{"compound": "BiAlTe3", "space_group": "P21/m", "system": "(010) surface, 16.6 Å film", "method": "HSE06 hybrid DFT", "electron affinity χ [eV]": 4.07}
{"compound": "BaZrP2", "space_group": "R-3m", "method": "HSE06 hybrid DFT", "remark": "doubtful: the average over energy may be far from the value at the Fermi level itself, and can even change the other way", "electronic density of states near the Fermi level (within about 0.4 eV) [states/eV per atom]": 0.107}
{"compound": "hexagonal Ti6CuGa2", "space_group": "P-62m", "system": "neutral Ga vacancy, 27-site supercell", "method": "DFT (PBEsol)", "electronic density of states near the Fermi level (within about 0.4 eV) [states/eV per atom]": 1.424}
{"compound": "orthorhombic CaZnIn", "space_group": "Pnma", "system": "Si on the In site, on 1 of 8 sublattice sites", "method": "r2SCAN meta-GGA", "ΔE_sub [eV]": 0.23}
{"compound": "LaPt3Al2", "space_group": "Cmcm", "system": "neutral La vacancy, 24-atom cell", "method": "optB88-vdW", "electronic density of states near the Fermi level (within about 0.4 eV) [states/eV per atom]": 0.388}
{"compound": "trigonal Y2CI2", "space_group": "P-3m1", "system": "2D sheet, 2-layer", "method": "MS1", "ionization energy [eV]": 5.22}
{"compound": "cubic plutonium antimonide (PuSb)", "space_group": "Fm-3m", "system": "(001) face, film 12.3 angstroms in thickness", "method": "HSE06 hybrid DFT", "net magnetization [μB/atom]": 2.50}
{"compound": "orthorhombic strontium scandate (SrSc2O4)", "space_group": "Cmcm", "system": "Pb on the Sc site, on 1 of 12 sublattice sites", "method": "r2SCAN meta-GGA", "ΔE_sub [eV]": 7.92}
{"compound": "WCr3", "system": "(110) slab, approximately 8 Å thick, with Mo on the outermost Cr sites", "method": "r2SCAN meta-GGA", "electronic density of states near the Fermi level (within about 0.2 eV) [states/eV per atom]": 0.898}
{"compound": "hexagonal ZrCo3B2", "space_group": "P6/mmm", "system": "C on the B site, on 1 of 12 sublattice sites", "method": "HSE06 hybrid DFT", "electronic density of states near the Fermi level (within about 0.4 eV) [states/eV per atom]": 0.334}
{"compound": "tetragonal Pt9Pd2Zn", "space_group": "P4/mmm", "method": "DFT (PBEsol)", "electronic density of states near the Fermi level (within about 0.4 eV) [states/eV per atom]": 1.191}
{"compound": "rocksalt gallium monotelluride", "method": "HSEsol", "electronic density of states near the Fermi level (within about 0.4 eV) [states/eV per atom]": 0.332}
{"compound": "CsK2NaAu2As2", "space_group": "Pm", "method": "HSE06 hybrid DFT", "remark": "doubtful: the cell and its end members may not have kept one structure", "mixing enthalpy with respect to Pm K3NaAu2As2 and Pm Cs3NaAu2As2 [meV per atom]": 15.96}
{"compound": "rhombohedral Y3Cu2Ga7", "space_group": "R-3m", "system": "neutral B interstitial, 48 atoms per supercell, pure elements as reference", "method": "r2SCAN+SOC", "remark": "doubtful: it includes the strain energy of another functional's geometry", "defect formation enthalpy ΔH_f [eV]": 2.16}
{"compound": "tetragonal MgY2Cu2", "space_group": "P4/mbm", "method": "DFT (PBEsol)", "volume [Å³ per atom]": 20.8, "measured": "volume 21.76 Å³/atom (diffraction)"}
{"compound": "CaTaNO2", "space_group": "I4/mcm", "system": "(100) surface, 10.9 Å film", "method": "r2SCAN+D3(BJ)", "electron affinity χ [eV]": 3.14}
{"compound": "IrNiSi", "space_group": "F-43m", "system": "(110) surface, 11.5 Å film", "method": "DFT (PBEsol)", "surface energy γ [J/m²]": 2.32}
{"compound": "orthorhombic Ga8P3As3Sb2", "space_group": "Amm2", "system": "neutral As vacancy (site 1 of 2), 32-site supercell", "method": "r2SCAN meta-GGA", "computed energy separation between the highest filled and lowest empty states [eV]": 0.000}
{"compound": "rhombohedral SrTiSb2", "space_group": "R-3m", "system": "(11-20) face, film 4.1 angstroms in thickness", "method": "HSEsol", "computed band gap [eV]": 1.26}
{"compound": "monoclinic MgCdSeTe", "space_group": "Cc", "system": "(010) face, film 17.6 angstroms in thickness", "method": "HSE06 hybrid DFT", "computed band gap [eV]": 2.58}
{"compound": "monoclinic GeSi5", "space_group": "P2_1/m", "system": "(010) face, slab thickness 5.8 Å, H-passivated", "method": "r2SCAN+rVV10", "surface energy γ relative to the bulk crystal and gas-phase H2 [J/m²]": 0.267}
{"compound": "Hf3Ge2", "space_group": "P4/mbm", "system": "Li substituting for Hf (4-fold site), 1 in 18", "method": "BEEF-vdW", "remark": "doubtful: it includes the strain energy of another functional's geometry", "ΔE_sub [eV]": 1.11}
{"compound": "tetragonal CsCO", "space_group": "I4/mmm", "method": "MACE-MPA-0 (machine-learned potential)", "volume [Å³ per atom]": 22.1}
{"compound": "rhombohedral In3Te4", "space_group": "R-3m", "system": "Li on the In site (site 1 of 2), on 1 of 12 sublattice sites", "method": "vdW-DF-cx", "electronic density of states near the Fermi level (within about 0.4 eV) [states/eV per atom]": 0.266}
{"compound": "monoclinic TlInF3", "space_group": "C2/m", "system": "(110) face, film 4.2 angstroms in thickness", "method": "r2SCAN+SOC", "electron affinity χ [eV]": 3.07}
{"compound": "tetragonal In2Ga2AlSb5", "space_group": "I-4m2", "system": "(100) face, film 4.4 angstroms in thickness", "method": "HSE06 hybrid DFT", "electron affinity χ [eV]": 3.75}
{"compound": "MoSi3C4", "space_group": "P1", "system": "neutral C vacancy (site 1 of 4), 32-atom cell, from the pure elements", "method": "SevenNet-0 (machine-learned potential)", "defect formation enthalpy ΔH_f [eV]": 2.12}
{"compound": "Ti6Pb2O", "space_group": "P-3m1", "system": "Mn substituting for Pb, 1 in 6", "method": "r2SCAN meta-GGA", "electronic density of states near the Fermi level (within about 0.4 eV) [states/eV per atom]": 0.872, "spin polarization around the Fermi energy [%]": 5.08, "total magnetization of the cell [μB]": 2.399, "largest on-site spin moment [μB]": 3.838}
{"compound": "tetragonal Zr4AuGa", "space_group": "P4/mcc", "system": "(101) face, film 4.2 angstroms in thickness", "method": "r2SCAN+SOC", "work function Φ [eV]": 3.71}
{"compound": "RhAl4Ge", "space_group": "I41/amd", "method": "DFT (PBEsol)", "volume [Å³ per atom]": 17.4}
{"compound": "triclinic Pb2Cd2SSe3", "space_group": "P1", "system": "neutral O interstitial, 32 atoms per supercell, pure elements as reference", "method": "r2SCAN meta-GGA", "defect formation enthalpy ΔH_f [eV]": -0.19}
{"compound": "tetragonal NbV4Fe5", "space_group": "P4/mmm", "system": "Ru on the Fe site (14-fold site), on 1 of 20 sublattice sites", "method": "DFT (PBEsol)", "electronic density of states near the Fermi level (within about 0.4 eV) [states/eV per atom]": 1.095, "spin polarization around the Fermi energy [%]": 25.52, "total magnetization of the cell [μB]": 6.117, "largest on-site spin moment [μB]": 1.020}